Compound, Symmetry, Case, Functional, Remark, Theoretical band gap [eV], observed
Sc2Se2S, R3m, -, sX-LDA, -, 1.96, -
C4H12I4N2, P-1, -, AK13, -, 2.24, -
RbCuMnTe2, I-4m2, -, PBEsol+DMFT, -, 1.72, -
Sr2Zn3Cd5, P-4m2, -, LAK, -, 0.00, -
Pb4Po3Te, Pm-3m, -, HSE06, -, 0.67, -
RhAu5, C2/m, -, BLYP, -, 0.00, -
UNiGa5, P4/mmm, -, HSE06, not the ground state, 0.00, "band gap = 0 eV (a metal, no gap)"
AgAu2PSe4, I-42m, -, HSE06, -, 0.42, -
CdSnO2, I-42d, on the lattice of CdZnO2, HSE06, -, 0.00, -
Ta3Ir3Ge2Si, P-62m, -, r2SCAN, -, 0.00, -
SnCdSeTe, P21/m, -, vdW-DF3-opt1, -, 0.00, -
Fe3Co3Ni2, Fmmm, using the Fe3Co3Pd2 cell parameters, HSE06, -, 0.00, -
In4Al2NAs5, P3m1, -, HSE06, -, 0.00, -
Ru3PtNiAl5, P4mm, -, HSE06, -, 0.00, -
ScNi2TaO6, R3, -, CAM-B3LYP, -, 7.92, -
RbGaTe2, Ama2, -, HSEsol, -, 2.05, -